{"compound": "rock-salt CdS", "space_group": "Fm-3m", "system": "(001) surface, 5.4-Å-thick slab", "experiment": "CdS (phase not stated): ionisation energy 7.26 eV (photothreshold)", "method": "LAK", "ionization potential [eV]": 5.63}
{"compound": "thortveitite-type Mn2V2O7", "system": "(110) surface, 10.2-Å-thick slab", "experiment": "bulk Mn2V2O7 (beta, monoclinic thortveitite-like, C2/m): band gap 1.75 eV (powder, UV-vis diffuse reflectance)", "method": "DFT (r2SCAN)", "calculated band gap [eV]": 1.11}
{"compound": "Ga3AlN2P2", "space_group": "Cm", "system": "(010) surface, 8.8-Å-thick slab", "method": "r2SCAN+D3(BJ)", "remark": "doubtful: it includes the strain energy of another functional's geometry", "surface energy [J/m2]": 1.08}
{"compound": "SiO2", "system": "slab cut parallel to the (001) plane, thickness ≈ 9 Å, S substituted for the outermost O", "method": "DFT (PBE)", "electron affinity [eV]": 4.22}
{"compound": "Fe2SSe", "space_group": "P4mm", "system": "sheet, 1 layer", "method": "DFT (LDA)", "remark": "doubtful: it includes the strain energy of another functional's geometry", "formation energy [eV/atom]": -0.40}
{"compound": "ferrotapiolite (FeTa2O6)", "method": "AM05", "magnetic moment [μB/atom]": 0.44}
{"compound": "InGaTe2", "space_group": "P-6m2", "system": "Va_Te⁰ (next to 3 Ga), 32-atom supercell, referenced to the pure elements", "method": "PBE+D4", "remark": "doubtful: it includes the strain energy of another functional's geometry", "formation energy [eV]": 2.16}
{"compound": "zinc-blende HfN", "system": "O_N, substitution level 1/16", "method": "DFT (PBEsol)", "density of states within about 0.4 eV of the Fermi level [states/eV per atom]": 0.341}
{"compound": "anti-ThCr2Si2-type La2BiO2", "method": "DFT (r2SCAN)", "remark": "doubtful", "density of states within about 0.4 eV of the Fermi level [states/eV per atom]": 0.154}
{"compound": "Hf3S4Se2", "space_group": "P-3m1", "method": "DFT (PBE)", "calculated gap between filled and empty levels [eV]": 0.150}
{"compound": "WCrGe2Si2", "space_group": "Amm2", "system": "(010) surface, 6.9-Å-thick slab", "method": "DFT (PBE)", "remark": "doubtful", "mean distance to the nearest neighbour [Å]": 2.513, "distance between the film's outermost nuclei [Å]": 5.064, "shortest distance between two atoms [Å]": 2.415}
{"compound": "monoclinic CoGe", "space_group": "C2/m", "system": "(100) surface, 11.6-Å-thick slab", "method": "optB86b-vdW", "density of states within about 0.2 eV of the Fermi level [states/eV per atom]": 0.751}
{"compound": "TaRu2Al", "space_group": "P4/mmm", "method": "DFT (LDA)", "density of states within about 0.2 eV of the Fermi level [states/eV per atom]": 0.235, "mean Fermi velocity [10⁵ m/s]": 4.839}
{"compound": "MgSnO3", "space_group": "R32", "method": "MACE-MPA-0 (machine-learned potential)", "volume [Å³/atom]": 11.6}
{"compound": "CoAl2O4 spinel", "system": "Al_Co⁰, 56-atom supercell, referenced to the pure elements", "method": "DFT (PBEsol)", "formation energy [eV]": -4.09}
{"compound": "SnGe3S7Se", "space_group": "P3m1", "method": "PET-OMAD-S+D3(BJ) (machine-learned potential)", "formation energy [eV/atom]": -0.43}
{"compound": "sphalerite (ZnS)", "experiment": "longitudinal speed of sound 5.398 km/s (295 K, Voigt-Reuss-Hill average of measured elastic constants), transverse speed of sound 2.776 km/s (295 K, Voigt-Reuss-Hill average of measured elastic constants), Debye temperature 315 K (zincblende)", "method": "DFT (PBE)", "longitudinal speed of sound in a polycrystal [km/s]": 5.259, "transverse speed of sound in a polycrystal [km/s]": 2.819, "elastic Debye temperature [K]": 344.3}
{"compound": "NbSiC2", "space_group": "P3m1", "system": "neutral Nb vacancy (site 1 of 2), 32-atom cell", "method": "DFT (PBEsol)", "mean outward shift of the defect site's first shell of neighbours [Å]": 0.093, "largest shift of a host atom [Å]": 0.111}
{"compound": "Ba3Sr3P4O16", "space_group": "C2/m", "system": "Cl_O (site 1 of 6), substitution level 1/16", "method": "SevenNet-0+D3(BJ) (machine-learned potential)", "remark": "doubtful: it relaxed to a cell whose proportions differ from the given one's by over 8%", "substitution energy [eV]": 3.54}
{"compound": "HfSiC2", "space_group": "Cm", "method": "PET-MAD-S 1.6 (machine-learned potential)", "volume [Å³/atom]": 12.6}
{"compound": "K4ZnP2", "space_group": "R-3m", "system": "(11-20) surface, 8.4 Å film", "method": "DFT (PBE)", "remark": "doubtful: it includes the strain energy of another functional's geometry", "surface energy [J/m2]": 0.40}
{"compound": "Al2GaPAs2", "space_group": "Imm2", "system": "(100) surface, 5.9-Å-thick slab", "method": "HSE06@PBE", "calculated band gap [eV]": 0.90}
{"compound": "TiRuO4", "space_group": "Cmmm", "system": "(100) surface, 12.9-Å-thick slab", "method": "DFT (PBEsol)", "density of states within about 0.2 eV of the Fermi level [states/eV per atom]": 0.676}
{"compound": "Hf3Rh3Si2Ge", "space_group": "P-6", "method": "MACE-MPA-0 (machine-learned potential)", "elastic Debye temperature [K]": 359.9}
{"compound": "SrCu2Ga", "space_group": "R-3m", "system": "(11-20) surface, 6.3-Å-thick slab", "method": "DFT (r2SCAN)", "remark": "doubtful: it includes the strain energy of another functional's geometry", "surface energy [J/m2]": 1.04}
{"compound": "Hf3ZrSe8", "space_group": "C2/m", "system": "nanosheet, 2 ML", "method": "HSE06@PBE", "calculated smallest direct gap [eV]": 1.342}
{"compound": "WMoO4", "space_group": "P-6m2", "method": "PET-OMat-S+D3(BJ) (machine-learned potential)", "bulk modulus [GPa]": 135}
{"compound": "ferroelectric LiNbO3", "space_group": "R3c", "experiment": "volume 10.55 Å³/atom (diffraction)", "method": "MACE-MPA-0 (machine-learned potential)", "volume [Å³/atom]": 11.2}
{"compound": "NiFe", "space_group": "C2", "system": "Co_Fe (site 2 of 3), Co doping level: 16.7%", "method": "DFT (PBEsol)", "lattice constant a [Å]": 4.299, "lattice constant b [Å]": 7.452, "lattice constant c [Å]": 4.300, "mean distance from the doped site to its 12 nearest neighbours [Å]": 2.475, "change in volume per atom [%]": -0.629}
{"compound": "ZrTi", "space_group": "C2/m", "method": "DFT (PBEsol)", "remark": "doubtful: it includes the strain energy of another functional's geometry", "formation energy [eV/atom]": 0.06}
{"compound": "Ti7WC4", "space_group": "R3m", "system": "Va_C⁰ (next to 5 Ti and 1 W), 24-atom supercell, referenced to the pure elements", "method": "DFT (r2SCAN)", "formation energy [eV]": 2.97}
{"compound": "Ti8C5", "space_group": "R-3m", "system": "neutral B interstitial, 26-atom cell, Ti-rich", "method": "DFT (r2SCAN)", "formation energy [eV]": -0.55}